According to MS2, C16 NiZr<sub>2</sub> has a density of states within about 0.2 eV of the Fermi level of 1.022 states/eV per atom. At the DFT-PBE level, CoPd [P3m1] (+2% biaxial strain in the (11-20) plane, other dimensions held) shows a density of states within about 0.2 eV of the Fermi level of 1.244 states/eV per atom, a spin polarisation near the Fermi level of -65.28 %, a largest spin moment on one atom of 2.022 μB, an energy relative to the unstrained cell of 12.28 meV/atom and a mean in-plane stress, positive in tension of 7.256 GPa. Measurements on unstrained Co0.5Pd0.5 (alloy, Fm-3m) find an ordered moment of 1.97 μB (for Co, magnetic diffuse neutron scattering). According to DFT-PBE, NiCoRuSi<sub>6</sub> [Imm2] has a density of states within about 0.2 eV of the Fermi level of 0.351 states/eV per atom. At the DFT-PBEsol level, CrMoC<sub>2</sub> [P6<sub>3</sub>/mmc] (+1% biaxial strain in the (0001) plane) (remark: doubtful: the average over energy may be far from the value at the Fermi level itself, and can even change the other way) shows a density of states within about 0.2 eV of the Fermi level of 0.319 states/eV per atom. According to DFT-PBEsol, Co<sub>3</sub>Pt<sub>3</sub>Fe<sub>2</sub> [P4mm] (+1.6% biaxial strain in the (001) plane) has a density of states within about 0.2 eV of the Fermi level of 0.887 states/eV per atom, a spin polarisation near the Fermi level of -41.69 %, a largest spin moment on one atom of 2.918 μB and a mean in-plane stress, positive in tension of 4.270 GPa. According to rev-vdW-DF2, Cu<sub>3</sub>MgO<sub>4</sub> [I4mm] has a density of states within about 0.2 eV of the Fermi level of 0.392 states/eV per atom, a spin polarisation near the Fermi level of 12.11 % and a largest spin moment on one atom of 0.458 μB. According to PW91, Ni<sub>3</sub>PdCo<sub>3</sub>Fe [P-4m2] (-1.2% uniaxial strain along [001]) has a density of states within about 0.2 eV of the Fermi level of 1.106 states/eV per atom, a spin polarisation near the Fermi level of -68.49 % and a largest spin moment on one atom of 2.604 μB. According to DFT-PBE, Cu2YBaO5 [No. 123] (-0.75% biaxial strain parallel to (001)) has a density of states within about 0.2 eV of the Fermi level of 0.493 states/eV per atom and a mean in-plane stress, positive in tension of -2.412 GPa. At the DFT (LDA) level, MoNbS<sub>4</sub> [P-6m2] shows a density of states within about 0.2 eV of the Fermi level of 0.423 states/eV per atom. At the DFT (r2SCAN) level, RuTiBa<sub>2</sub>O<sub>6</sub> [Fm-3m] shows a density of states within about 0.2 eV of the Fermi level of 0.218 states/eV per atom, a spin polarisation near the Fermi level of -100 % and a largest spin moment on one atom of 1.442 μB. At the DFT-PBE level, In<sub>2</sub>CuTe<sub>4</sub> [I-4] (+2% biaxial strain in the (100) plane, other dimensions held) shows a density of states within about 0.2 eV of the Fermi level of 0.561 states/eV per atom. At the revPBE level, Re<sub>2</sub>TaTi [Pmmm] (-1% biaxial strain in the (010) plane) shows a density of states within about 0.2 eV of the Fermi level of 0.484 states/eV per atom and a mean Fermi velocity of 6.185 10⁵ m/s.